Calculated properties

PBEsol+SOC predicts that the holmium nickel boride HoNi3B2 (P6/mmm, no. 191) (remark: not the ground state; doubtful) has an electronic density of states near the Fermi level (within about 0.2 eV) of 1.200 states/eV per atom.
PET-OMAD-S (machine-learned potential) gives AgHg2InSe2S2 (P1, no. 1) an enthalpy of formation of -0.29 eV/atom.
vdW-DF-C09 predicts that Hf2ZrS4Te2 (P3m1) has a computed E_gap of 0.00 eV.
PET-OMat-S (machine-learned potential) gives yttrium disilicide (YSi2) (I41/amd, no. 141) (on the lattice of USi2) (remark: without LO-TO splitting) an ω_max(Γ) of 470 1/cm.
PBEsol predicts that the nickel zinc antimonide Ni9ZnSb2 (I4/mmm, no. 139) (I4/mmm order with 56% unlike pairs) has an electronic density of states near the Fermi level (within about 0.4 eV) of 0.835 states/eV per atom and an energy relative to the ordered P4/mmm structure of -5.578 meV per atom.
r2SCAN+rVV10 predicts that Pd4CoNiIn6 intermetallic (I4/mmm, no. 139) has an electronic density of states near the Fermi level (within about 0.4 eV) of 0.331 states/eV per atom, a degree of spin polarisation around EF of -12.96 % and a maximum atom-resolved spin moment of 1.575 Bohr magnetons.
HSE12 predicts that YFeCd5 (P4/mmm) (+0.8% biaxial strain in the (110) plane) (remark: not the ground state) has an electronic density of states near the Fermi level (within about 0.4 eV) of 0.424 states/eV per atom and a maximum atom-resolved spin moment of 3.172 Bohr magnetons.
vdW-DF3-opt2 gives the lanthanum copper oxide La4CuO7 (C2/m, no. 12) (at 20 GPa) an electronic density of states near the Fermi level (within about 0.4 eV) of 0.057 states/eV per atom.
HSE06 predicts that BeZn3Se4 (P-43m) (-1.5% uniaxial strain along [001]) has a calculated density of 5.051 g cm⁻³, an average nearest-neighbor distance of 2.337 Å, a shortest Se nearest-neighbour distance of 2.266 Å, a longest Se–neighbour distance in the first coordination sphere of 2.457 Å and an average transverse strain of 0.530 %.
PBEsol gives MoNi3Ag4 (R3m) a computed E_gap of 0.00 eV.
PET-OMat-S (machine-learned potential) gives Sr3PtIn3Sn2 intermetallic (P-62m, no. 189) (-0.5% uniaxial strain along [0001]) an average volume per atom of 28.6 Å³ per atom.
PET-MAD-S 1.6 (machine-learned potential) predicts that TcCuF6 (R-3) has an enthalpy of formation of -2.00 eV/atom.
rev-vdW-DF2 gives Sn2Ge2SeTe3 (Pm) (+0.8% uniaxial strain along [010]) a computed E_gap of 0.18 eV.
PBEsol gives MgFePd6 (P4/mmm) (-1% biaxial strain in the (001) plane) a unit-cell parameter a of 3.827 Å, a c of 7.815 Å, a calculated density of 10.43 g cm⁻³, an average nearest-neighbor distance of 2.693 Å, a shortest Pd nearest-neighbour distance of 2.688 Å and a longest Pd–neighbour distance in the first coordination sphere of 2.782 Å.
PBEsol predicts that CrRu2ZnCd intermetallic (Pmmn, no. 59) (on the lattice of CrRu2ZnGa) has a magnetic moment per atom of 0.08 μB/atom.
r2SCAN gives Ta2HfGe3C6 (P3m1) a calculated density of 8.569 g cm⁻³, an average nearest-neighbor distance of 2.033 Å, a unit-cell parameter a of 3.323 Å, a c of 16.82 Å and an average distance from the Hf site to its 4 nearest neighbors of 2.132 Å.
r2SCAN gives the calcium magnesium molybdenum nitride CaMgMo2N6 (P1, no. 1) (-2% biaxial strain in the (010) plane) a harmonic mean of the directional hole effective masses of 1.258 mₑ, a strain energy Es of 6.019 meV per atom and a half-trace of the in-plane stress tensor (compression negative) of -3.227 GPa.
SOGGA gives Ag5SbS4 (C2/m, no. 12) an average volume per atom of 18.9 Å³ per atom. As measured, Ag5SbS4 (Cmc21) has a volume of 21.06 Å³/atom (diffraction).
PET-OMat-S (machine-learned potential) gives Pb2SnZnTe4 (Pm) an enthalpy of formation of -0.29 eV/atom.
PBEsol0 gives HgZn5Se2Te4 (P3m1, no. 156) a computed smallest valence-to-conduction band gap at the same k-point of 1.329 eV.
SCAN predicts that ordered Hf0.25Ti0.75O2 (C2/m, no. 12) (remark: doubtful: it includes the strain energy of another functional's geometry) has an enthalpy of formation of -3.50 eV/atom.
PBEsol gives Sc2GeO4 (R-3m, no. 166) (at 1.5 GPa) an electron effective mass of 0.59 mₑ.
HSE03 gives U2N2Te (P-3m1, no. 164) a maximum atom-resolved spin moment of 1.999 Bohr magnetons.
MACE-MPA-0 (machine-learned potential) gives the zinc lead tin oxide ZnPbSn2O6 (R3, no. 146) an average volume per atom of 13.1 Å³ per atom.
r2SCAN gives AgCdGaTe2Se (Cc, no. 9) (-3% biaxial strain in the (100) plane) a computed E_gap of 0.52 eV.
PBEsol gives the cobalt nickel boride CoNiB (Aem2, no. 39) (+0.75% biaxial strain in the (100) plane) (remark: doubtful) a degree of spin polarisation around EF of -22.41 %.
LDA gives WV3S2Se6 (P3m1, no. 156) (on the lattice of WMo3S2Se6) a magnetic moment per atom of 0.12 μB/atom.
AM05 predicts that Ni2Ag2In5Bi intermetallic (P3m1, no. 156) (-3% biaxial strain in the (0001) plane) (remark: doubtful) has an electronic density of states near the Fermi level (within about 0.2 eV) of 0.467 states/eV per atom.
HSE06 gives B7N3P3As (Imm2) a computed E_gap of 1.20 eV.
PBEsol gives PbSiGe2 (Amm2, no. 38) (-0.8% uniaxial strain along [100]) an average volume per atom of 25.9 Å³ per atom.
PET-MAD-S 1.6 (machine-learned potential) predicts that the zinc beryllium cadmium selenide Zn2BeCd3Se6 (P3m1, no. 156) has a bulk modulus of 54 GPa.
HSE06+D3(BJ) gives Au2ClF3 (P-1, no. 2) a computed E_gap of 1.13 eV.